Computed values

- Al3Co(111) slab (Pm-3m), 4.3 Å film: DFT-LDA N(E) within ~0.2 eV of EF 0.746 states/eV per atom
- ordered In0.5Al0.5N (I-42d), indium-site zirconium (Zr_{In}), 1 in 8: GGA-PBE substitution energy -2.2 eV
- ordered In0.5Ga0.5Se0.5Te0.5 (P3m1), two-dimensional crystal, 4 layers: DFT-LDA cleaving energy 0.2 J/m^2
- InSbTe3, tellurium-site arsenic (As_{Te}) (next to 3 In and 3 Sb) in a sheet, 1 in 12: r²SCAN work function Φ 5.2 eV
- 1T-tantalum disulphide, two-dimensional crystal, 1 layer: r²SCAN work function Φ 5.2 eV [experiment: TaS2 (P-3m1): work function = 5.2 eV]
- dicesium trisulfide (Cs2S3) (Cmc21), (100) face, 11.4 Å film: PET-MAD-S 1.6 (machine-learned potential) surface energy σ 0.2 J/m^2
- BaGa3Au2 (P-3m1): r²SCAN (remark: doubtful: the cell and its end members may not have kept one structure) energy of mixing ΔE_mix (reference states: BaGa5 and BaAu5, both in space group P6/mmm) -127.4 meV per atom
- Si5Ge3 (P-43m): r2SCAN+rVV10 K0 91 GPa
- stishovite (silicon(IV) oxide) (P42/mnm), (100) face, 8.5 Å film: PBE0@PBE electron affinity 3.2 eV [experiment: SiO2 (amorphous): electron affinity = 0.9 eV (300 K, approximate)]
- ordered PbTe0.5S0.5 (R-3m), neutral oxygen at an interstitial site (O_{i}), 28-atom cell, from the pure elements: GGA-PBEsol formation energy -0.4 eV
- VSnO4 (Cmmm), (100) surface, 13.0 Å film: vdW-DF-C09 maximum site-projected spin moment 1.035 Bohr magnetons
- cinnabar mercury(II) telluride(10-10) slab, 15.1 Å film: HSE06@PBE electron affinity 4.1 eV [experiment: HgTe (F-43m): electron affinity = 5.5 eV]
- Cs5Sr2Sb3(100) slab (I4/mmm), 11.7 Å film: GGA-PBEsol electron affinity 1.9 eV
- cotunnite-type calcium dihydride(010) slab (Pnma), 8.8 Å film: PET-OMAD-S (machine-learned potential) surface energy σ 0.8 J/m^2
- GeC5Si2 (Cm): LAK (remark: doubtful: it includes the strain energy of another functional's geometry) heat of formation 0.3 eV/atom
- L1₁-ordered PtCu, neutral platinum vacancy defect (Vac_{Pt}), 32-atom cell: optB88-vdW N(E) within ~0.4 eV of EF 0.545 states/eV per atom